DFT results

- K2NiF4-type cesium tetrachlorocadmate: PBE calculated E_gap 3.1 eV; vs observed: Cs2CdCl4 (Ruddlesden-Popper n=1, I4/mmm): optical gap 4.91 eV (nanostructure, 11 nm, diffuse reflectance UV-vis)